{"formula": "rubidium perrhenate", "sg": "I41/a", "xc": "HSE06 hybrid DFT", "calculated bandgap energy [eV]": 5.78}
{"formula": "wolframite-type nickel(II) molybdate", "sg": "P2/c", "xc": "HSE06 hybrid DFT", "calculated bandgap energy [eV]": 3.16, "experiment": "band gap 1.7 eV (polycrystal, 295 K, optical reflectance edge)"}
{"formula": "Cu3Ni2SbO6", "sg": "C2/m", "xc": "r²SCAN+U", "calculated bandgap energy [eV]": 1.15}
{"formula": "Ca7Ag24CuF48", "sg": "Cm", "xc": "r2SCAN meta-GGA", "calculated bandgap energy [eV]": 0.00}
{"formula": "CaAuAlF10", "sg": "P3", "xc": "r²SCAN+rVV10", "calculated bandgap energy [eV]": 2.80}
{"formula": "MgAl2GeN4", "sg": "I-42m", "xc": "HSE06 hybrid DFT", "calculated bandgap energy [eV]": 4.71}
{"formula": "ordered CuGaGe0.5Si0.5S4", "sg": "C2", "xc": "HSE06 hybrid DFT", "calculated bandgap energy [eV]": 3.14}
{"formula": "BeB2O4", "sg": "Cc", "xc": "HSE06 hybrid DFT", "calculated bandgap energy [eV]": 9.83}
{"formula": "AlSi23C23N", "sg": "Cm", "xc": "HSE06 hybrid DFT", "calculated bandgap energy [eV]": 2.65}
{"formula": "GeSbS3", "sg": "R-3", "xc": "HSE06 hybrid DFT", "calculated bandgap energy [eV]": 1.80}
{"formula": "Cu2Zn2Ge3I12", "sg": "P-1", "xc": "r²SCAN+rVV10", "calculated bandgap energy [eV]": 1.80}
{"formula": "BaAu2O2", "sg": "I41/amd", "xc": "HSE06 hybrid DFT", "calculated bandgap energy [eV]": 2.52}
{"formula": "Cs16Ag8In7BrCl48", "sg": "I4/mmm", "xc": "HSEsol", "calculated bandgap energy [eV]": 1.43}
{"formula": "Cs2Rb2CaIn2As4", "sg": "Pccm", "xc": "HSE06 hybrid DFT", "calculated bandgap energy [eV]": 1.28}
{"formula": "LiMn5N6", "sg": "C2/m", "xc": "r2SCAN meta-GGA", "calculated bandgap energy [eV]": 0.00}
{"formula": "La2AlRhO6", "sg": "R-3", "xc": "DD-RSH-CAM with spin-orbit coupling", "calculated bandgap energy [eV]": 4.70}
{"formula": "triclinic MoO3·H2O", "xc": "GW (G0W0@r²SCAN)", "calculated bandgap energy [eV]": 5.69}
{"formula": "YMg5Ge", "sg": "I4/mmm", "xc": "r2SCAN meta-GGA", "calculated bandgap energy [eV]": 0.00}
{"formula": "KBiNiO3", "sg": "P21/m", "xc": "HSE06 hybrid DFT", "calculated bandgap energy [eV]": 2.79}
{"formula": "U3V2O11(SeO4)3", "sg": "C2", "xc": "HSE06 hybrid DFT", "calculated bandgap energy [eV]": 3.64}
{"formula": "CaMg2SbI3", "sg": "P-3m1", "xc": "HSE06 hybrid DFT", "calculated bandgap energy [eV]": 1.73}
{"formula": "ordered Hg0.5Cd0.25Zn0.25S", "sg": "I-42m", "xc": "DD-r²SCANH with spin-orbit coupling", "calculated bandgap energy [eV]": 1.53}
{"formula": "ThMnSi", "sg": "Pnma", "xc": "SCAN", "calculated bandgap energy [eV]": 0.00}
{"formula": "CaAcAlHfO6", "sg": "P21", "xc": "r2SCAN meta-GGA", "calculated bandgap energy [eV]": 5.46}